Q: What does SevenNet-0 (machine-learned potential) give for KNa2TlBrCl3 (space group Pm) (+1.5% biaxial strain in the (001) plane) (remark: without LO-TO splitting)?
A: The highest zone-center phonon frequency is 150 cm-1.

Q: What does rev-vdW-DF2 give for zinc-blende magnesium telluride?
A: The volume is 33.8 Å³/atom.
As measured, MgTe (P63mc) has a volume of 32.42 Å³/atom (diffraction).

Q: What does r2SCAN+SOC give for Al4BNSb4 (space group R3m)?
A: The formation energy is 0.05 eV/atom.

Task: estimate the HSE12 result for Al4NPAs2 (space group Pm) (lattice fixed to that of Ga4NPAs2).
Answer: theoretical band gap 0.67 eV

Q: What does HISS give for MgCdSi2P4 (space group I-4)?
A: The lowest optical phonon at the zone centre (negative if imaginary) is 99.54 cm⁻¹.

Task: estimate the DFT-HSE06 result for SrSn2Se3 (space group Immm).
Answer: theoretical band gap 1.01 eV

Q: What does r2SCAN+rVV10 give for Ni3Si (space group I4/mmm)?
A: The volume is 10.4 Å³/atom.

Q: What does DFT-PBEsol give for AuGaS2 (gold gallium sulfide) (space group R-3m)?
A: The static dielectric constant is 14.2.

Q: What does DFT-r2SCAN give for Nb3TiCN3 (space group P4mm)?
A: The theoretical band gap is 0.00 eV.

Q: What does HSE06+D3 give for Sc2BrCl5 (space group P1)?
A: The volume is 27.9 Å³/atom.

Task: estimate the PET-MAD-S 1.6 (machine-learned potential) result for MoNAs (space group Cmc21).
Answer: shear modulus (Hill average) 137.1 GPa, Young's modulus (Hill average) 339.8 GPa, Poisson's ratio (Hill average) 0.239, longitudinal speed of sound in a polycrystal 6.974 km/s, transverse speed of sound in a polycrystal 4.083 km/s and elastic Debye temperature 581.6 K

Q: What does DFT-r2SCAN give for SrAl4S7 (space group C2/c) (+2% uniaxial strain along [010])?
A: The longest distance from Sr to its first shell of neighbours is 3.392 Å and the mean transverse strain is -0.396 %.